ordered Hf0.25Zr0.25Ti0.5O2 in C2/m, biaxial ε∥ = +0.5%, (100) plane by DFT (r2SCAN) -> longest distance from Hf to its first shell of neighbours 2.091 Å, strain normal to the (100) plane -0.621 %
FeS in Fm-3m by PBE+D2 (remark: not the ground state) -> volume 14.0 Å³/atom; vs experimental value: FeS (P-62c): volume = 15.11 Å³/atom (diffraction)